Calculated properties

| Crystal | Space group | System | Theory | Remark | Result | lab value |
|---|---|---|---|---|---|---|
| Ni$_{3}$HoB$_{2}$ | No. 191 | - | r2SCAN | not the ground state | degree of spin polarisation around E$_{F}$ -61.12 %; highest spin moment of any atom 3.636 μB | - |
| bromoform (CHBr$_{3}$) | No. 173 | at 8 GPa | rVV10 | - | electron effective mass m* 0.69 m_0 | - |
| In$_{2}$Sc$_{2}$YN$_{5}$ | No. 160 | - | r2SCAN | - | electron effective mass m* 0.58 m_0 | - |
| Ag$_{2}$SrGeO$_{4}$ | No. 23 | - | LDA | - | DOS near E$_{F}$ (about ±0.2 eV) 0.047 states/eV per atom | - |
| AlPb$_{2}$Co$_{3}$ | No. 139 | - | PET-OMat-S (machine-learned potential) | - | mean atomic volume 15.9 Å3/atom | - |
| Mo$_{2}$ZrSiC$_{4}$ | No. 156 | +0.5% biaxial strain in the (11-20) plane | HSE06 | - | DOS near E$_{F}$ (about ±0.2 eV) 0.234 states/eV per atom | - |
| Hf3TiC2S2 | P-3m1 | P-3m1 order with 5% unlike pairs | AM05 | doubtful: it includes the strain energy of another functional's geometry | E − E(P3m1 ordering) 0.120 meV atom⁻¹ | - |
| HfCdO$_{3}$ | No. 140 | - | WC | doubtful: it includes the strain energy of another functional's geometry | enthalpy of formation -2.55 eV atom⁻¹ | - |
| Zn$_{3}$Cd$_{3}$SeTe$_{5}$ | No. 156 | - | PBEsol | - | enthalpy of formation -0.39 eV atom⁻¹ | - |
| SnTi$_{2}$ZrS$_{8}$ | No. 3 | - | HSE06+D3(BJ) | - | calculated E$_{g}$^dir 1.057 eV | - |
| MgCaPH | No. 186 | - | r2SCAN | - | mean atomic volume 18.7 Å3/atom | - |
| K2NaYCl6 | R-3 | -1.5% biaxial strain in the (0001) plane | HSE06 | - | photon energy at which the absorption coefficient reaches 10 μm⁻¹ 6.965 eV; optical reflectivity at a wavelength of 589 nm 5.684 %; n at 589 nm 1.626; k (589 nm) 0.000; n at 193 nm 2.000; k (193 nm) 0.000 | - |
| In3Te4 | R-3m | -3% uniaxial strain along [0001] | r2SCAN+D3(BJ) | - | mean lateral strain ε$_{lat}$ 0.592 % | - |
| SrSiCl$_{6}$ | No. 225 | - | PET-MAD-S 1.6 (machine-learned potential) | - | enthalpy of formation -1.65 eV atom⁻¹ | - |
| orthorhombic WP$_{2}$ | - | - | HSEsol | - | calculated bandgap energy 0.00 eV | band gap = 0 eV (a metal, no gap) |
| Ga$_{4}$InAlCu$_{2}$La$_{2}$ | No. 25 | -1.5% biaxial strain in the (100) plane | PBEsol | - | mean atomic volume 19.0 Å3/atom | - |